Simulation summary

Crystal	Space group	Case	Theory	Mean atomic volume [Å³ per atom]	measured
In2AlGaTe2Se2	P1	-	r2SCAN	30.1	-
TaSnSSe3	P3m1	-	optB88-vdW	23.8	-
KNaCa2I2Br4	Amm2	-	PBEsol	32.6	-
MgZnPb2Br8	C2/m	-	rVV10	30.9	-
AlBNP	Pmc21	biaxially strained by +3% in the (100) plane	PBEsol	12.0	-
TiNiPtAl	F-43m	-	PBEsol	13.7	-
YInSe3	P21/m	-	r2SCAN	31.0	-
Ge2SeS	Pmc21	-	r2SCAN+rVV10	22.4	-
NaAgHgGeSSe3	P1	-	r2SCAN	26.5	-
vacancy-ordered double perovskite Rb2SnCl6	-	uniaxial strain ε = -2% along [001]	r2SCAN+D3(BJ)	28.1	unstrained Rb2SnCl6 (Fm-3m): volume 28.94 Å³/atom (diffraction)
InGaTe2	I4/mcm	-	Hartree-Fock+SOC	38.4	-
antiperovskite Sr3SnO	Pm-3m	-	r2SCAN+D3(BJ)	26.8	-